Relaxed structures from a DFT study of Mn on Si's site in HfSiO4 (I41/amd)

They can include metastable forms and reference structures, such as a clean host or a free molecule. Learned potentials proposed many of the starting structures, and made any amorphous part.

A periodic cell (Hf42MnO168Si41, atomic moments summing to 2.8 μB), relaxed in r2SCAN:
252
Lattice="-13.1625 0 5.9708 -6.5812 -13.1625 0 3.2906 3.2906 14.927" pbc="T T T"
O -4.506 -8.219 0.325
Si -3.29 -4.936 0.745
O -6.582 -12.744 1.001
O -6.582 -10.288 0.999
O -9.847 -12.73 1.834
O -3.293 -6.153 1.825
O -3.287 -3.719 1.825
Mn -6.583 -11.515 2.239
Si -6.58 -4.93 2.238
Hf -3.286 -1.643 2.24
O -7.794 -8.251 2.644
O -5.368 -8.251 2.644
O -1.212 -1.621 2.645
O -5.36 -1.64 2.654
O -11.954 -11.517 3.323
O -7.796 -4.934 3.317
O -5.363 -4.932 3.316
O -7.81 -11.517 3.478
Si -6.581 -8.238 3.731
Hf -9.87 -4.938 3.731
Hf -3.29 -4.935 3.729
Si -6.578 -1.644 3.733
Hf -9.894 -11.517 3.761
O -9.865 -7.012 4.144
O -3.297 -7.01 4.142
O -9.868 -2.865 4.142
O -3.283 -2.86 4.143
O -9.879 -9.443 4.154
O -3.297 -0.429 4.153
O -13.165 -9.448 4.814
O -6.582 -9.433 4.835
O -13.162 -7.019 4.811
O -6.581 -7.008 4.799
O -6.58 -2.861 4.811
O -6.582 -0.429 4.814
O 0 -0.438 4.835
Hf -13.177 -11.52 5.231
Si -9.873 -8.224 5.229
Hf -13.162 -4.951 5.223
Hf -6.582 -4.937 5.221
Si -9.868 -1.647 5.22
Si -3.291 -1.647 5.228
Hf -6.583 -11.517 5.277
O -17.664 -11.517 5.613
O -11.089 -4.939 5.636
O -8.657 -4.935 5.636
O -4.507 -4.933 5.633
O -2.075 -4.934 5.633
O -15.242 -11.518 5.65
O -11.105 -11.516 5.651
O -8.675 -11.516 5.685
O -15.238 -8.234 6.305
O -11.09 -8.225 6.308
O -8.659 -8.225 6.311
O -4.505 -8.226 6.307
O -11.087 -1.653 6.296
O -8.657 -1.64 6.305
O -4.509 -1.647 6.306
O -2.077 -1.645 6.309
Si -16.47 -11.517 6.719
Si -9.896 -11.515 6.741
Hf -13.163 -8.232 6.72
Hf -6.583 -8.223 6.718
Si -9.873 -4.935 6.717
Si -3.291 -4.933 6.712
Hf -13.161 -1.667 6.691
Hf -6.582 -1.647 6.718
O -13.167 -10.303 7.136
O -13.164 -6.16 7.13
O -6.584 -6.15 7.122
O -13.162 -3.729 7.129
O -6.585 -3.719 7.126
O -6.585 0.428 7.136
O -6.583 -10.297 7.152
O -0.001 0.426 7.152
O -16.481 -10.304 7.804
O -9.895 -10.298 7.817
O -9.873 -6.15 7.798
O -3.29 -6.149 7.79
O -9.875 -3.717 7.795
O -3.292 -3.718 7.792
O -9.9 0.432 7.804
O -3.314 0.43 7.816
Si -13.161 -11.519 8.215
Hf -16.457 -8.228 8.209
Hf -9.873 -8.224 8.217
Hf -3.29 -8.225 8.207
Si -13.163 -4.943 8.209
Si -6.584 -4.936 8.204
Hf -9.875 -1.643 8.209
Hf -3.292 -1.643 8.214
Si 0 1.646 8.226
O -14.382 -8.231 8.624
O -11.949 -8.226 8.625
O -7.8 -8.224 8.625
O -5.364 -8.224 8.623
O -11.949 -1.621 8.615
O -7.801 -1.643 8.623
O -5.368 -1.646 8.623
O -1.217 -1.646 8.623
O -14.377 -11.518 9.294
O -11.948 -11.517 9.297
O -14.38 -4.941 9.286
O -11.946 -4.939 9.288
O -7.8 -4.935 9.285
O -5.367 -4.935 9.28
O -1.218 1.645 9.3
O 1.22 1.645 9.295
O -18.518 -11.517 9.448
Hf -16.434 -11.517 9.73
Hf -9.873 -11.514 9.713
Si -13.166 -8.228 9.704
Si -6.581 -8.225 9.702
Hf -9.872 -4.935 9.701
Hf -3.291 -4.929 9.689
Si -13.161 -1.634 9.702
Si -6.584 -1.644 9.702
Si 0.001 -1.646 9.701
O -16.447 -9.442 10.122
O -9.871 -9.439 10.125
O -9.872 -7.007 10.119
O -3.291 -7.005 10.103
O -9.878 -2.86 10.114
O -3.291 -2.854 10.11
O -9.865 -0.43 10.123
O -3.29 -0.425 10.121
O -13.163 -9.443 10.785
O -6.582 -9.443 10.78
O -13.165 -7.01 10.781
O -6.583 -7.008 10.78
O -13.162 -2.863 10.769
O -6.585 -2.86 10.781
O -6.582 -0.428 10.783
O 0 -0.431 10.782
Si -16.453 -8.223 11.198
Si -9.871 -8.221 11.201
Si -3.292 -8.223 11.177
Hf -13.162 -4.935 11.191
Hf -6.582 -4.935 11.188
Si -9.871 -1.649 11.199
Si -3.29 -1.643 11.195
Hf -6.571 1.646 11.199
Hf 0.003 1.645 11.197
O -15.222 -11.519 11.619
O -11.088 -4.936 11.607
O -8.656 -4.934 11.605
O -4.508 -4.911 11.587
O -2.072 -4.911 11.587
O -4.502 1.649 11.613
O -2.072 1.648 11.613
O 2.077 1.621 11.594
O -17.652 -11.518 11.654
O -15.236 -8.224 12.276
O -11.088 -8.223 12.278
O -8.656 -8.222 12.282
O -4.511 -8.224 12.252
O -11.085 -1.647 12.28
O -8.654 -1.648 12.277
O -4.506 -1.641 12.275
O -2.073 -1.642 12.274
Hf -13.161 -8.225 12.689
Hf -6.585 -8.225 12.686
Si -9.871 -4.937 12.686
Si -3.29 -4.912 12.662
Hf -13.162 -1.648 12.689
Hf -6.58 -1.646 12.687
Hf 0.001 -1.647 12.685
Si -9.85 1.643 12.709
Si -3.285 1.652 12.692
O -13.153 -10.3 13.102
O -6.579 -10.303 13.098
O -13.16 -6.151 13.097
O -6.581 -6.149 13.095
O -13.16 -3.72 13.093
O -6.582 -3.719 13.097
O -6.572 0.429 13.102
O 0.001 0.427 13.1
O -3.29 -6.133 13.718
O -16.429 -10.301 13.782
O -9.869 -10.296 13.772
O -9.87 -6.152 13.767
O -9.869 -3.723 13.768
O -3.289 -3.704 13.755
O -9.848 0.425 13.784
O -3.286 0.435 13.77
Hf -3.292 -8.225 14.127
Hf -9.87 -8.224 14.185
Si -13.16 -4.935 14.175
Si -6.583 -4.935 14.176
Hf -9.869 -1.651 14.184
Hf -3.288 -1.634 14.179
Si -6.573 1.645 14.181
Si 0 1.645 14.178
O -14.377 -8.224 14.592
O -11.945 -8.225 14.595
O -7.799 -8.226 14.606
O -5.374 -8.226 14.569
O -7.793 -1.651 14.594
O -11.943 -1.648 14.595
O -5.361 -1.646 14.593
O -1.215 -1.642 14.592
O -14.377 -4.934 15.251
O -11.944 -4.935 15.257
O -7.795 -4.943 15.261
O -5.364 -4.929 15.252
O -7.787 1.643 15.26
O -5.357 1.645 15.261
O 1.218 1.637 15.254
O -1.212 1.652 15.262
Hf -3.29 -4.914 15.644
Si -13.162 -8.226 15.673
Si -6.57 -8.227 15.674
Hf -9.871 -4.939 15.672
Si -6.577 -1.649 15.673
Hf -9.863 1.638 15.674
Hf -3.287 1.65 15.678
O -16.452 -9.445 16.08
O -9.874 -9.441 16.091
O -9.875 -7.01 16.09
O -9.868 -2.87 16.086
O -3.289 -2.854 16.084
O -9.869 -0.44 16.087
O -3.287 -0.423 16.087
O -13.161 -9.444 16.75
O -13.162 -7.009 16.75
O -6.556 -7.014 16.761
O -13.16 -2.861 16.751
O -6.576 -2.866 16.753
O -6.577 -0.433 16.753
Si -9.879 -8.226 17.169
Hf -13.161 -4.935 17.159
Hf -6.578 -4.94 17.166
Si -9.87 -1.655 17.166
Hf -6.575 1.643 17.162
O -11.086 -4.939 17.577
O -8.652 -4.943 17.58
O -8.65 1.62 17.564
O -4.502 1.646 17.579
O -15.236 -8.224 18.223
O -11.086 -1.655 18.246
O -8.654 -1.657 18.245
O -11.093 -8.227 18.251
Si -9.868 1.621 18.639
Hf -13.165 -8.227 18.657
Si -9.871 -4.944 18.658
O -13.162 -6.15 19.066
O -13.16 -3.719 19.068
O -6.58 2.858 19.066
O -9.869 0.412 19.729
O -9.87 2.843 19.693
Si -13.16 -4.936 20.147
O -11.945 -1.648 20.564

A periodic cell (Hf42MnO168Si41, charge +2, atomic moments summing to 1 μB), relaxed in r2SCAN:
252
Lattice="-13.1625 0 5.9708 -6.5812 -13.1625 0 3.2906 3.2906 14.927" pbc="T T T"
O -4.518 -8.225 0.335
Si -3.289 -4.935 0.743
O -6.587 -12.765 1.175
O -6.584 -10.268 1.176
O -9.864 -12.726 1.836
O -3.296 -6.152 1.824
O -3.283 -3.719 1.825
Mn -6.583 -11.517 2.239
Si -6.58 -4.892 2.25
Hf -3.3 -1.655 2.241
O -7.794 -8.234 2.643
O -5.372 -8.234 2.642
O -1.209 -1.637 2.645
O -5.364 -1.63 2.658
O -11.992 -11.516 3.319
O -7.83 -11.517 3.305
O -7.797 -4.925 3.322
O -5.363 -4.923 3.321
Hf -10.003 -11.516 3.737
Si -6.583 -8.237 3.733
Hf -9.873 -4.934 3.733
Hf -3.29 -4.934 3.736
Si -6.585 -1.64 3.735
O -9.873 -9.454 4.143
O -9.868 -7.018 4.138
O -3.298 -7.017 4.137
O -9.873 -2.86 4.148
O -3.283 -2.852 4.139
O -3.289 -0.417 4.144
O -13.174 -9.46 4.809
O -6.582 -9.489 4.781
O -13.166 -7.031 4.809
O -6.582 -7.028 4.816
O -6.582 -2.858 4.814
O -6.59 -0.424 4.815
O 0.001 -0.385 4.783
Hf -13.201 -11.524 5.241
Si -9.871 -8.231 5.223
Hf -13.162 -4.978 5.208
Hf -6.582 -4.932 5.226
Si -9.875 -1.644 5.227
Si -3.286 -1.64 5.225
Hf -6.579 -11.518 5.343
O -15.272 -11.52 5.638
O -11.105 -11.518 5.636
O -8.664 -11.516 5.613
O -11.092 -4.945 5.636
O -8.657 -4.941 5.635
O -4.507 -4.934 5.633
O -2.075 -4.931 5.632
O -17.728 -11.518 5.668
O -15.246 -8.239 6.309
O -11.088 -8.235 6.3
O -8.648 -8.238 6.295
O -4.517 -8.238 6.293
O -11.097 -1.648 6.307
O -8.662 -1.639 6.311
O -4.503 -1.642 6.301
O -2.063 -1.633 6.297
Si -16.48 -11.519 6.72
Si -9.875 -11.517 6.711
Hf -13.162 -8.242 6.715
Hf -6.583 -8.207 6.728
Si -9.874 -4.943 6.715
Si -3.29 -4.932 6.714
Hf -13.16 -1.78 6.714
Hf -6.578 -1.652 6.717
O -13.163 -10.311 7.128
O -6.575 -10.309 7.144
O -13.165 -6.181 7.129
O -6.58 -6.15 7.129
O -13.162 -3.766 7.133
O -6.582 -3.721 7.128
O -6.581 0.424 7.13
O 0.007 0.437 7.144
O -16.472 -10.308 7.808
O -9.861 -10.301 7.787
O -9.871 -6.158 7.795
O -3.294 -6.15 7.79
O -9.879 -3.723 7.794
O -3.288 -3.716 7.795
O -9.889 0.432 7.808
O -3.279 0.429 7.786
Si -13.124 -11.524 8.206
Hf -16.443 -8.216 8.209
Hf -9.875 -8.227 8.208
Hf -3.29 -8.224 8.192
Si -13.162 -4.981 8.22
Si -6.581 -4.933 8.212
Hf -9.859 -1.661 8.212
Hf -3.288 -1.644 8.209
Si 0.011 1.645 8.242
O -14.38 -8.242 8.625
O -11.947 -8.238 8.62
O -7.796 -8.227 8.618
O -5.367 -8.226 8.618
O -11.951 -1.638 8.614
O -7.794 -1.642 8.625
O -5.362 -1.644 8.619
O -1.21 -1.644 8.62
O -18.499 -11.52 9.277
O -14.338 -11.52 9.29
O -11.92 -11.52 9.289
O -14.38 -4.95 9.291
O -11.946 -4.95 9.292
O -7.798 -4.934 9.288
O -5.365 -4.933 9.292
O -1.209 1.646 9.302
O 1.231 1.646 9.304
Hf -16.323 -11.519 9.711
Si -13.16 -8.235 9.704
Si -6.582 -8.225 9.701
Hf -9.869 -4.939 9.703
Hf -3.292 -4.927 9.699
Si -13.161 -1.637 9.706
Si -6.575 -1.643 9.704
Si 0.004 -1.645 9.705
Hf -3.275 1.647 9.701
O -16.454 -9.454 10.113
O -9.867 -9.442 10.112
O -9.873 -7.01 10.112
O -3.296 -7.005 10.1
O -9.876 -2.856 10.11
O -3.288 -2.857 10.116
O -9.869 -0.421 10.115
O -3.282 -0.424 10.11
O -13.158 -9.451 10.784
O -6.58 -9.441 10.784
O -13.163 -7.016 10.781
O -6.583 -7.01 10.783
O -6.577 -2.858 10.784
O -13.16 -2.846 10.787
O -6.575 -0.424 10.782
O 0.008 -0.427 10.785
Si -16.457 -8.23 11.19
Si -9.876 -8.225 11.191
Si -3.3 -8.226 11.158
Hf -13.161 -4.942 11.196
Hf -6.581 -4.93 11.195
Si -9.871 -1.643 11.195
Si -3.287 -1.638 11.192
Hf -6.54 1.644 11.214
Hf 0.011 1.644 11.21
O -17.656 -11.52 11.585
O -15.218 -11.52 11.606
O -11.087 -4.933 11.606
O -8.653 -4.935 11.606
O -4.508 -4.936 11.615
O -2.076 -4.937 11.615
O 2.082 1.648 11.62
O -4.487 1.654 11.61
O -2.059 1.657 11.613
O -15.242 -8.229 12.269
O -11.088 -8.225 12.276
O -8.658 -8.223 12.273
O -4.506 -8.227 12.258
O -11.094 -1.635 12.268
O -8.655 -1.643 12.274
O -4.502 -1.631 12.275
O -2.072 -1.633 12.275
Hf -13.163 -8.227 12.686
Hf -6.605 -8.223 12.674
Si -9.87 -4.932 12.685
Si -3.292 -4.927 12.691
Hf -13.159 -1.666 12.702
Hf -6.579 -1.645 12.688
Hf 0.002 -1.647 12.688
Si -9.861 1.643 12.683
Si -3.272 1.663 12.69
O -13.153 -10.302 13.102
O -6.564 -10.29 13.112
O -13.166 -6.152 13.096
O -6.571 -6.159 13.108
O -13.164 -3.722 13.1
O -6.577 -3.72 13.102
O -6.568 0.431 13.102
O 0.008 0.433 13.106
O -16.453 -10.302 13.756
O -9.86 -10.286 13.771
O -9.868 -6.148 13.766
O -3.293 -6.14 13.788
O -9.872 -3.716 13.765
O -3.29 -3.701 13.77
O -9.87 0.428 13.761
O -3.279 0.448 13.769
Hf -3.301 -8.226 14.061
Hf -9.878 -8.216 14.178
Si -13.165 -4.94 14.181
Si -6.578 -4.936 14.18
Hf -9.866 -1.647 14.18
Hf -3.288 -1.604 14.165
Si -6.574 1.646 14.184
Si 0.008 1.649 14.185
O -14.383 -8.228 14.587
O -11.948 -8.223 14.593
O -7.782 -8.223 14.588
O -5.323 -8.224 14.623
O -11.944 -1.646 14.592
O -7.792 -1.643 14.591
O -5.357 -1.639 14.595
O -1.217 -1.639 14.593
O -14.381 -4.937 15.261
O -11.949 -4.937 15.259
O -7.791 -4.939 15.265
O -5.356 -4.934 15.261
O -7.793 1.644 15.262
O 1.23 1.645 15.265
O -5.36 1.65 15.265
O -1.205 1.656 15.269
Si -13.169 -8.226 15.668
Si -6.575 -8.225 15.672
Hf -9.876 -4.93 15.666
Hf -3.292 -4.802 15.667
Si -6.577 -1.64 15.672
Hf -9.858 1.638 15.674
Hf -3.29 1.662 15.675
O -16.456 -9.448 16.07
O -9.882 -9.435 16.085
O -9.883 -7.004 16.084
O -9.869 -2.864 16.083
O -3.289 -2.817 16.089
O -9.868 -0.431 16.087
O -3.287 -0.401 16.088
O -13.172 -9.441 16.754
O -13.174 -7.013 16.754
O -6.575 -7.015 16.762
O -13.164 -2.861 16.756
O -6.572 -2.86 16.751
O -6.581 -0.428 16.757
Si -9.913 -8.219 17.155
Hf -13.166 -4.934 17.164
Hf -6.595 -4.923 17.164
Si -9.87 -1.65 17.163
Hf -6.577 1.644 17.168
O -8.659 -4.95 17.58
O -11.095 -4.946 17.577
O -8.651 1.647 17.587
O -4.509 1.656 17.583
O -15.255 -8.227 18.229
O -11.114 -8.226 18.247
O -11.085 -1.655 18.246
O -8.655 -1.658 18.245
Hf -13.167 -8.227 18.644
Si -9.88 -4.954 18.654
Si -9.865 1.637 18.667
O -13.181 -6.163 19.08
O -13.164 -3.723 19.073
O -6.597 2.871 19.082
O -9.867 0.41 19.743
O -9.869 2.851 19.762
Si -13.169 -4.939 20.151
O -11.942 -1.65 20.564

A periodic cell (Hf16MnO64Si15, charge -1, atomic moments summing to 3.8 μB), relaxed in r2SCAN:
96
Lattice="6.5812 -6.5812 5.9708 6.5812 6.5812 5.9708 -6.5812 -6.5812 5.9708" pbc="T T T"
O -1.199 -1.592 2.634
O 1.233 -1.635 2.671
Si 0.003 -1.632 3.729
Hf 3.268 1.628 3.772
O 3.327 -0.444 4.142
O 3.301 -2.872 4.161
O -0.007 -2.867 4.793
O -0.055 -0.45 4.844
Hf 0 -4.936 5.224
Si 3.289 -1.647 5.225
O 4.485 -4.992 5.605
O -4.485 -4.88 5.606
O -2.068 -4.928 5.657
O 2.069 -4.943 5.656
O 4.521 1.642 5.654
O 2.089 1.665 5.725
O 2.063 -1.635 6.289
O 4.492 -1.609 6.308
Si -3.303 -4.938 6.721
Si 3.303 -4.934 6.72
Hf 6.564 -1.668 6.677
Hf -0.012 -1.649 6.705
Hf 6.6 4.959 6.677
Si 3.322 1.654 6.753
O 6.776 -6.2 6.924
O 6.386 -3.671 6.924
O 0.003 -6.148 7.121
O -0.001 -3.723 7.121
O 6.576 0.427 7.139
O 6.587 2.865 7.139
O -3.3 -6.168 7.779
O 3.344 -6.135 7.816
O -3.343 -3.736 7.816
O 3.301 -3.704 7.779
O 3.318 0.434 7.825
O 3.34 2.878 7.819
Hf -3.29 -8.226 8.209
Hf 3.31 -8.208 8.211
Si 0 -4.935 8.209
Mn 6.582 -4.935 8.21
Hf 3.291 -1.645 8.211
Si 6.582 1.646 8.212
O -1.211 -8.199 8.595
O 1.233 -8.176 8.601
O -1.232 -1.694 8.601
O 1.212 -1.672 8.595
O 5.35 -1.655 8.641
O 7.781 -1.698 8.605
O -1.219 -4.941 9.282
O 1.219 -4.93 9.281
O 5.369 1.648 9.299
O 7.794 1.644 9.3
O 7.846 -5.131 9.496
O 5.317 -4.74 9.496
Si 0.008 -8.194 9.667
Hf 3.314 -4.917 9.744
Si -0.008 -1.677 9.667
Si 6.58 -1.658 9.7
Hf 9.867 1.634 9.715
Hf 3.296 1.658 9.717
O 3.308 -9.424 10.105
O 3.296 -6.998 10.129
O 9.868 -2.872 10.128
O 3.255 -2.846 10.113
O 3.281 -0.417 10.132
O 9.855 -0.448 10.105
O 0.019 -9.428 10.695
O -0.019 -0.443 10.695
O -0.004 -6.996 10.767
O 0.004 -2.875 10.766
O 6.638 -2.839 10.815
O 6.59 -0.423 10.764
Hf 0.001 -11.517 11.174
Si 3.286 -8.221 11.195
Hf 0.001 -4.935 11.196
Hf 6.581 -4.935 11.217
Si 9.878 -1.65 11.196
Si 3.293 -1.643 11.195
O 2.061 -4.931 11.625
O 4.493 -4.955 11.696
O 2.063 -8.231 12.262
O 4.488 -8.243 12.286
O 2.089 -1.681 12.278
O 4.519 -1.655 12.259
O 8.675 -1.628 12.286
O 11.1 -1.64 12.263
Si 3.259 -4.944 12.724
Hf 6.593 -1.64 12.674
O 6.579 -6.164 13.121
O 6.586 -3.706 13.121
O 3.241 -6.169 13.79
O 3.263 -3.724 13.796
Hf 3.272 -8.245 14.18
Si 6.582 -4.935 14.181
O 5.352 -4.939 15.241
O 7.811 -4.932 15.241

A periodic cell (Hf16MnO64Si15, charge +3), relaxed in HSE06:
96
Lattice="6.5812 -6.5812 5.9708 6.5812 6.5812 5.9708 -6.5812 -6.5812 5.9708" pbc="T T T"
O -1.203 -1.633 2.638
O 1.204 -1.63 2.638
Si 0 -1.625 3.731
Hf 3.431 1.645 3.738
O 3.298 -2.862 4.148
O 3.291 -0.426 4.149
O -0.001 -0.35 4.746
O 0.001 -2.827 4.816
Hf 0.001 -4.937 5.225
Si 3.291 -1.646 5.225
O -2.11 -4.936 5.633
O 2.111 -4.937 5.633
O 2.086 1.645 5.601
O 4.518 1.645 5.642
O -4.587 -4.937 5.706
O 4.588 -4.935 5.706
O 2.074 -1.638 6.301
O 4.511 -1.646 6.301
Si -3.311 -4.936 6.719
Si 3.312 -4.936 6.719
Hf 0.001 -1.669 6.729
Hf 6.581 -1.505 6.711
Si 3.288 1.645 6.707
Hf 6.582 4.796 6.71
O 0 -6.146 7.12
O 0 -3.728 7.119
O 6.581 0.461 7.134
O 6.582 2.83 7.135
O 6.576 -6.178 7.24
O 6.586 -3.69 7.25
O -3.302 -6.14 7.811
O 3.304 -6.14 7.811
O -3.305 -3.733 7.812
O 3.304 -3.733 7.811
O 3.29 0.438 7.787
O 3.29 2.852 7.787
Hf -3.281 -8.236 8.211
Hf 3.282 -8.236 8.21
Si 0 -4.936 8.182
Mn 6.582 -4.938 8.21
Hf 3.281 -1.636 8.21
Si 6.582 1.645 8.238
O -1.207 -8.229 8.634
O 1.208 -8.229 8.634
O 5.378 -1.659 8.609
O 7.786 -1.657 8.609
O -1.207 -1.645 8.633
O 1.208 -1.645 8.633
O 5.338 -4.938 9.175
O 7.826 -4.948 9.175
O -1.184 -4.936 9.285
O 1.185 -4.936 9.286
O 5.373 1.645 9.301
O 7.79 1.644 9.301
Si 0 -8.23 9.713
Hf 3.151 -4.936 9.709
Si 6.582 -1.667 9.701
Si 0 -1.643 9.712
Hf 3.314 1.645 9.692
Hf 9.849 1.645 9.692
O 3.283 -9.443 10.118
O 3.292 -7.007 10.119
O 3.292 -2.865 10.12
O 9.871 -2.865 10.12
O 3.284 -0.429 10.118
O 9.881 -0.429 10.119
O 6.583 -2.944 10.713
O 0 -9.433 10.82
O 0 -7 10.778
O 0 -2.873 10.778
O 6.581 -0.466 10.787
O 0 -0.441 10.818
Hf 0.001 -11.519 11.035
Si 3.291 -8.227 11.195
Hf 0.001 -4.936 11.195
Si 3.291 -1.646 11.196
Si 9.872 -1.645 11.195
Hf 6.582 -4.937 11.356
O 2.064 -4.936 11.613
O 4.496 -4.936 11.572
O 2.071 -8.227 12.271
O 4.507 -8.22 12.272
O 4.508 -1.654 12.273
O 8.656 -1.653 12.272
O 2.071 -1.645 12.272
O 11.092 -1.645 12.271
Si 3.294 -4.936 12.678
Hf 6.582 -1.622 12.7
O 6.582 -6.147 13.114
O 6.582 -3.726 13.113
O 3.293 -6.144 13.758
O 3.292 -3.729 13.758
Hf 3.301 -8.218 14.181
Si 6.582 -4.936 14.181
O 5.371 -4.936 15.248
O 7.792 -4.936 15.248

A periodic cell (Hf16MnO64Si15, charge +1, net moment 2 μB), relaxed in HSE06 with forces of up to 0.12 eV/Å left:
96
Lattice="6.5812 -6.5812 5.9708 6.5812 6.5812 5.9708 -6.5812 -6.5812 5.9708" pbc="T T T"
O -1.208 -1.641 2.649
O 1.209 -1.64 2.65
Si 0 -1.64 3.733
Hf 3.358 1.645 3.737
O 3.293 -2.857 4.147
O 3.296 -0.429 4.149
O 0 -2.853 4.809
O -0.001 -0.416 4.801
Hf 0.001 -4.937 5.225
Si 3.292 -1.645 5.225
O -4.52 -4.937 5.649
O -2.084 -4.936 5.64
O 2.085 -4.937 5.64
O 4.521 -4.936 5.65
O 2.086 1.645 5.635
O 4.512 1.645 5.644
O 2.079 -1.643 6.302
O 4.508 -1.641 6.3
Si -3.296 -4.937 6.716
Si 3.296 -4.936 6.717
Hf 0.001 -1.654 6.714
Hf 6.581 -1.579 6.713
Si 3.293 1.645 6.72
Hf 6.581 4.869 6.713
O 6.581 -6.171 7.107
O 0 -6.149 7.129
O 0.001 -3.724 7.128
O 6.583 -3.701 7.109
O 6.582 0.445 7.133
O 6.582 2.846 7.134
O -3.295 -6.145 7.8
O 3.297 -6.145 7.8
O -3.297 -3.728 7.8
O 3.296 -3.728 7.8
O 3.293 0.434 7.796
O 3.294 2.856 7.796
Hf -3.289 -8.228 8.211
Hf 3.29 -8.228 8.209
Si 0.001 -4.936 8.196
Mn 6.582 -4.936 8.21
Hf 3.29 -1.645 8.21
Si 6.582 1.645 8.224
O -1.211 -8.225 8.624
O 1.212 -8.225 8.625
O 5.373 -1.651 8.62
O 7.79 -1.65 8.62
O -1.211 -1.649 8.624
O 1.212 -1.649 8.624
O -1.2 -4.936 9.286
O 1.201 -4.936 9.287
O 5.347 -4.936 9.313
O 7.817 -4.94 9.313
O 5.37 1.645 9.292
O 7.794 1.645 9.292
Si 0 -8.225 9.701
Hf 3.224 -4.936 9.706
Si 6.582 -1.651 9.704
Si 0 -1.648 9.7
Hf 3.299 1.645 9.706
Hf 9.864 1.645 9.707
O 3.289 -9.438 10.118
O 3.286 -7.01 10.12
O 3.286 -2.862 10.12
O 9.876 -2.863 10.12
O 3.288 -0.434 10.118
O 9.875 -0.434 10.118
O 0 -9.432 10.786
O 0 -7.006 10.776
O 0.001 -2.867 10.777
O 6.582 -2.876 10.77
O 0.001 -0.441 10.785
O 6.581 -0.44 10.78
Hf 0 -11.518 11.136
Si 3.29 -8.226 11.195
Hf 0 -4.936 11.195
Si 3.29 -1.647 11.196
Si 9.874 -1.647 11.195
Hf 6.582 -4.937 11.254
O 2.07 -4.936 11.614
O 4.496 -4.936 11.606
O 2.074 -8.222 12.271
O 4.502 -8.225 12.273
O 2.074 -1.65 12.271
O 11.089 -1.651 12.271
O 4.503 -1.649 12.273
O 8.661 -1.648 12.273
Si 3.289 -4.936 12.691
Hf 6.582 -1.638 12.685
O 6.582 -6.146 13.105
O 6.582 -3.727 13.105
O 3.288 -6.147 13.767
O 3.288 -3.725 13.767
Hf 3.292 -8.226 14.182
Si 6.582 -4.936 14.181
O 5.372 -4.936 15.257
O 7.791 -4.936 15.257

A periodic cell (Hf16MnO64Si15, net moment 3 μB), relaxed in HSE06 with forces of up to 0.15 eV/Å left:
96
Lattice="6.5812 -6.5812 5.9708 6.5812 6.5812 5.9708 -6.5812 -6.5812 5.9708" pbc="T T T"
O -1.208 -1.616 2.648
O 1.208 -1.616 2.65
Si 0 -1.635 3.732
Hf 3.304 1.644 3.755
O 3.288 -2.853 4.147
O 3.297 -0.43 4.153
O 0.001 -2.86 4.796
O 0 -0.442 4.83
Hf -0.001 -4.936 5.223
Si 3.292 -1.645 5.225
O -4.494 -4.937 5.62
O 4.494 -4.937 5.618
O 4.516 1.645 5.647
O -2.076 -4.937 5.654
O 2.077 -4.937 5.652
O 2.093 1.645 5.687
O 2.083 -1.65 6.304
O 4.507 -1.64 6.297
Si -3.301 -4.936 6.719
Si 3.302 -4.936 6.718
Hf -0.001 -1.653 6.708
Hf 6.583 -1.631 6.693
Si 3.312 1.645 6.738
Hf 6.584 4.921 6.694
O 6.581 -6.155 6.985
O 6.581 -3.718 6.986
O 0.001 -6.146 7.125
O 0.001 -3.726 7.125
O 6.581 0.433 7.139
O 6.581 2.857 7.139
O -3.32 -6.145 7.8
O 3.32 -6.144 7.801
O -3.32 -3.728 7.801
O 3.321 -3.729 7.801
O 3.318 0.429 7.809
O 3.318 2.86 7.808
Hf -3.295 -8.223 8.209
Hf 3.295 -8.223 8.214
Si 0 -4.936 8.203
Mn 6.582 -4.936 8.21
Hf 3.295 -1.65 8.211
Si 6.582 1.645 8.217
O -1.216 -8.2 8.612
O 1.216 -8.2 8.611
O -1.216 -1.673 8.612
O 1.216 -1.673 8.611
O 5.374 -1.676 8.619
O 7.79 -1.676 8.62
O -1.211 -4.936 9.282
O 1.212 -4.936 9.281
O 5.371 1.645 9.294
O 7.792 1.645 9.295
O 5.363 -4.937 9.434
O 7.8 -4.937 9.435
Si 0.001 -8.206 9.681
Hf 3.277 -4.937 9.731
Si 0.001 -1.667 9.682
Si 6.581 -1.657 9.702
Hf 3.299 1.645 9.713
Hf 9.864 1.646 9.707
O 3.295 -9.435 10.117
O 3.286 -7.011 10.124
O 3.286 -2.862 10.123
O 9.878 -2.861 10.123
O 3.295 -0.438 10.117
O 9.869 -0.439 10.117
O 0 -9.425 10.733
O 0 -0.448 10.733
O 0 -7.002 10.772
O 0 -2.87 10.772
O 6.582 -2.85 10.801
O 6.582 -0.432 10.768
Hf 0.002 -11.517 11.148
Si 3.29 -8.226 11.195
Hf 0.002 -4.937 11.197
Hf 6.58 -4.937 11.243
Si 3.29 -1.647 11.195
Si 9.873 -1.647 11.196
O 2.066 -4.936 11.62
O 4.489 -4.936 11.659
O 2.075 -8.222 12.266
O 4.499 -8.231 12.273
O 2.075 -1.651 12.267
O 11.088 -1.651 12.268
O 4.499 -1.642 12.274
O 8.665 -1.642 12.275
Si 3.27 -4.937 12.71
Hf 6.58 -1.639 12.681
O 6.582 -6.156 13.118
O 6.582 -3.717 13.118
O 3.264 -6.153 13.779
O 3.264 -3.72 13.779
Hf 3.286 -8.231 14.177
Si 6.581 -4.936 14.181
O 5.362 -4.936 15.244
O 7.802 -4.936 15.243
